Computed values

WMo₂Tc₃Al(111) (P4/nmm, no. 129)
functional: r²SCAN
E_surf: 2.81 J m-2

Zn₃As₂ (Cmmm, no. 65)
functional: r²SCAN
mean atomic volume: 20.2 Å3/atom
experimental value: Zn3As2 (Pn-3m): volume = 19.61 Å³/atom (diffraction)

Pt₄Ge₃Bi₂Te₃ (R3, no. 146)
functional: r²SCAN+rVV10
net spin moment: 0.00 Bohr magnetons per atom

Pt2SnO6 (P2/m)
functional: HSE06
mean atomic volume: 17.2 Å3/atom

K₂Se₂ (P-62m, no. 189)
functional: HSE06
theoretical E_gap: 1.68 eV

SrThAsP (R3m, no. 160)
functional: r²SCAN+rVV10
density: 6.23 g/cm3
energy relative to competing phases: 2 meV per atom
cohesive energy (E_coh): 5.33 eV per atom

ordered CdSe₀.₅S₀.₅(100) (P-4m2, no. 115)
functional: r²SCAN
E_surf: 0.41 J m-2

ScNb3O6 (P6322), (10-13) surface
functional: r²SCAN
remark: may be polar
E_surf: 1.92 J m-2

ordered CsW₃Br₁.₅Cl₅.₅ (R3, no. 146)
functional: r²SCAN
density: 4.91 g/cm3
energy relative to competing phases: 21 meV per atom
cohesive energy (E_coh): 4.18 eV per atom

CsAgSiTe₃ (P2₁3, no. 198)
functional: r²SCAN
B0: 10 GPa

GaSiCN (P3m1, no. 156)
functional: HSE06
mean atomic volume: 10.8 Å3/atom

LiNi7O8 (P-1), double counting: following, bands: r2scan, kelvin: 600
functional: r²SCAN+DMFT at 600 K, paramagnetic, with an assumed rate for phonons
DMFT resistivity at 600 K: 393 micro-ohm cm
thermopower at 600 K from DMFT: 63 μV K⁻¹